Formula	Space group	System	lab value	Method	Remark	Result
Ir$_{21}$B$_6$Sn$_2$	Fm$\bar{3}$m, cubic	under an applied pressure of 5 GPa	-	PBEsol	-	N(E) within ~0.4 eV of E$_F$ 0.648 states/eV per atom
Nb3VAs4Te4	C2	at 8 GPa	-	mBEEF	-	N(E) within ~0.4 eV of E$_F$ 0.478 states/eV per atom; spin polarization near the Fermi level 27.06 %; largest atomic spin magnetic moment 2.005 μ_B
Ti2FeIr2PdZnGa	I212121, No. 24	ε = +2.4% along [100], all other strain components zero	-	PBEsol	-	N(E) within ~0.4 eV of E$_F$ 0.396 states/eV per atom; spin polarization near the Fermi level 11.51 %; largest atomic spin magnetic moment 0.478 μ_B; strain-induced change in total energy 7.804 meV atom⁻¹; longitudinal stress in uniaxial tension (+) or compression (−) 7.183 GPa
Fe$_2$AgGa$_3$	P4/mmm, tetragonal	AFM, alternating (110) planes	-	EV93	-	N(E) within ~0.4 eV of E$_F$ 0.654 states/eV per atom; largest atomic spin magnetic moment 1.353 μ_B
FePt$_2$B	Pnma, orthorhombic	-	-	r2SCAN	-	N(E) within ~0.4 eV of E$_F$ 0.499 states/eV per atom; spin polarization near the Fermi level -39.51 %; largest atomic spin magnetic moment 2.983 μ_B
W$_2$Ni$_2$AgAu	Imma, orthorhombic	in the W$_2$Pt$_2$AgAu lattice	-	r2SCAN	-	N(E) within ~0.4 eV of E$_F$ 0.505 states/eV per atom
SrCuZnAs2	F222	I-4m2 order	-	PBEsol	-	N(E) within ~0.4 eV of E$_F$ 0.343 states/eV per atom
Ru$_2$Ir$_9$Co	P4/mmm, tetragonal	-	-	PBEsol	-	N(E) within ~0.4 eV of E$_F$ 0.993 states/eV per atom; spin polarization near the Fermi level -0.67 %; largest atomic spin magnetic moment 0.593 μ_B
Sc$_6$CrIr$_5$	Immm, orthorhombic	-	-	r2SCAN	-	N(E) within ~0.4 eV of E$_F$ 0.313 states/eV per atom; spin polarization near the Fermi level 16.94 %; largest atomic spin magnetic moment 3.598 μ_B
FeCo3Pd	P-1	-	-	MS-B86bl	-	N(E) within ~0.4 eV of E$_F$ 0.795 states/eV per atom; spin polarization near the Fermi level -63.67 %; largest atomic spin magnetic moment 2.872 μ_B
PuRuB$_4$	Cmmm, orthorhombic	under uniaxial strain of +1% in the [010] direction	-	HSE06	not the ground state	N(E) within ~0.4 eV of E$_F$ 0.121 states/eV per atom; spin polarization near the Fermi level 23.45 %; largest atomic spin magnetic moment 4.419 μ_B
La$_{12}$Pb$_3$Al	P4/mmm, tetragonal	-	-	PBEsol	-	N(E) within ~0.4 eV of E$_F$ 1.202 states/eV per atom; Hill-averaged shear modulus G$_H$ 24.50 GPa; Hill-averaged Young's modulus 62.30 GPa; elastic stiffness c11 67.40 GPa; elastic stiffness c12 34.46 GPa; elastic stiffness c13 34.32 GPa
PdPt$_3$Se$_8$	R$\bar{3}$, rhombohedral	(0001)-plane biaxial strain: +1.6%	-	v2-sregTM	-	N(E) within ~0.4 eV of E$_F$ 0.647 states/eV per atom
Rh$_2$AgGe	Pm$\bar{3}$m, cubic	-	-	HSE06	-	N(E) within ~0.4 eV of E$_F$ 0.333 states/eV per atom
Pt$_4$ZnO$_8$	R$\bar{3}$m, rhombohedral	-	-	r²SCAN-L	-	N(E) within ~0.4 eV of E$_F$ 0.464 states/eV per atom
Ge$_3$Sc$_2$Se$_3$Te$_3$	R3m, rhombohedral	under an applied pressure of 1 GPa	-	rev-vdW-DF2	-	N(E) within ~0.4 eV of E$_F$ 0.251 states/eV per atom
Sn2Co4CuMn	P4/mmm	(001) in-plane biaxial strain of -0.75%	-	LDA	-	N(E) within ~0.4 eV of E$_F$ 1.083 states/eV per atom; spin polarization near the Fermi level -11.69 %; largest atomic spin magnetic moment 2.792 μ_B
hcp Co	P6$_3$/mmc, hexagonal	spin spiral with a rotation angle of 90°	Co (P63/mmc): ordered moment = 1.71 μB (powder, for Co)	AM05	-	N(E) within ~0.4 eV of E$_F$ 1.673 states/eV per atom; largest atomic spin magnetic moment 1.290 μ_B; relative energy vs. the run started with all spins parallel 119.9 meV per Co atom
PuIn$_3$	Pm$\bar{3}$m, cubic	-	-	PBEsol+SOC	-	N(E) within ~0.4 eV of E$_F$ 1.340 states/eV per atom; largest atomic spin magnetic moment 4.935 μ_B; maximum magnitude of the site-projected orbital moment 2.314 μ_B
AgInSe$_2$	R3m, rhombohedral	50% unlike-species pairs, Pm ordering	-	HSE12	-	N(E) within ~0.4 eV of E$_F$ 0.064 states/eV per atom
YRu12B6	R-3m	-	-	optB88-vdW	-	N(E) within ~0.4 eV of E$_F$ 0.721 states/eV per atom
TaNb3W2Mo6	Immm	at 12 GPa	-	LDA	-	N(E) within ~0.4 eV of E$_F$ 0.504 states/eV per atom
Au$_7$Cu$_2$In$_2$	Immm, orthorhombic	-	-	optB88-vdW	-	N(E) within ~0.4 eV of E$_F$ 0.305 states/eV per atom
YSc$_2$Hf$_3$N$_6$	C2/m, monoclinic	(010)-plane biaxial strain: +2%	-	PBEsol	-	N(E) within ~0.4 eV of E$_F$ 0.244 states/eV per atom; strain-induced change in total energy 14.38 meV atom⁻¹; average of the two in-plane principal stresses (tension taken as positive) 9.710 GPa